First-principles data

1. trigonal ordered PbGe0.5Sn0.5 (space group P3m1, trigonal): PBE average volume per atom 35.4 Å³/atom
2. tetragonal BaTiO3 (space group P4mm), +2.4% biaxial strain in the (110) plane, other dimensions held: r²SCAN elastic strain energy 13.61 meV atom⁻¹, mean in-plane normal stress in the tension-positive convention 6.580 GPa
3. Rh2O3(II)-type In2O3: PBE heat of formation -1.54 eV/atom; vs experiment: In2O3 (Ia-3): formation enthalpy -1.931 eV/atom (298 K)
4. lonsdaleite Si, [1-100] axis strained uniaxially by +1.2%: modified Tersoff (force field) (remark: without LO-TO splitting) maximum zone-center phonon frequency (no LO-TO splitting) 620 1/cm; vs experiment: unstrained Si (4-layer polytype, P63/mmc): highest zone-centre phonon 516 cm⁻¹ (powder, Raman at room temperature)